Calculated properties

## Ta2O5 in Cmmm, -1% biaxial strain in the (100) plane
PET-OMAD-S (machine-learned potential) results
V/N: 14 Å3/atom
experiment: unstrained Ta2O5 (Pmmm): volume = 12.73 Å³/atom (diffraction)

## ZrMnGe in Pnma
PBE results
V/N: 17 Å3/atom

## ordered W0.75Mo0.25S0.5Se1.5 in #156, -0.8% (0001) biaxial strain
PBE+D3(BJ) results
V/N: 19 Å3/atom

## Sr2PbO4-type Cd2O4Sn
SevenNet-l3i5 (machine-learned potential) results
V/N: 13 Å3/atom
experiment: volume = 12.51 Å³/atom (diffraction)

## ordered Zr0.25Ti0.75Si0.5Ge0.5 in #6
PBE results
V/N: 16 Å3/atom

## ordered MnFe2Ge0.75Si0.25 in #166
PBE results
V/N: 11 Å3/atom

## CuPt-ordered Ga2PAs in R3m
GFN1-xTB (tight binding) results
V/N: 23 Å3/atom

## Bi2OSi2 in #139, P = 2 GPa
PBE results
V/N: 29 Å3/atom

## Pd2Si in #139
PET-OMat-S (machine-learned potential) results
remark: doubtful
V/N: 16 Å3/atom
experiment: Pd2Si (P-62m): volume = 13.94 Å³/atom (diffraction)

## Ag, under uniaxial strain of +1.2% in the [110] direction
PBE results
V/N: 18 Å3/atom
experiment: unstrained Ag (Fm-3m): volume = 17.06 Å³/atom (diffraction)

## As2Se3 in C2/m
PBE+D3(BJ) results
V/N: 23 Å3/atom
experiment: volume = 23.13 Å³/atom (diffraction)

## Hf2N6TaZr3 in #156, -3% (0001) biaxial strain
PBE results
V/N: 11 Å3/atom

## CaB6 in Pm-3m
PBEsol results
V/N: 10 Å3/atom
experiment: volume = 10.17 Å³/atom (diffraction)

## AgHf2IrSn2 in #160
LDA results
V/N: 21 Å3/atom

## ordered AlAs0.5P0.5 in #115, under uniaxial strain of -1% in the [110] direction
PBE results
V/N: 22 Å3/atom

## B2 AuZn in #221, P = 15 GPa
PBE results
V/N: 15 Å3/atom
experiment: AuZn (Pm-3m) at ambient pressure: volume = 15.48 Å³/atom (diffraction)

## YTaO4 in P-4m2, at 6 GPa
AM05 results
V/N: 11 Å3/atom
experiment: YTaO4 (P2/c) at ambient pressure: volume = 12.21 Å³/atom (diffraction)

## ordered Ge0.25Si0.75O2 in #115, P = 3 GPa
rigid-ion Morse (force field) results
V/N: 18 Å3/atom

## ordered Al0.625Ga0.375N in #81
PBE results
V/N: 11 Å3/atom

## rock-salt TaC in Fm-3m
PBE results
V/N: 11 Å3/atom
experiment: volume = 11.04 Å³/atom (diffraction)

## Be3Cd3S5Se in #8
PET-OMat-S (machine-learned potential) results
V/N: 20 Å3/atom

## Ge3Pd5Pt in #38, -1.5% (001) biaxial strain
PET-OMAD-S (machine-learned potential) results
V/N: 15 Å3/atom

## AlB3P4 in Imm2
GFN1-xTB (tight binding) results
V/N: 19 Å3/atom

## Al3C4Ta2 in #194
r2SCAN results
V/N: 11 Å3/atom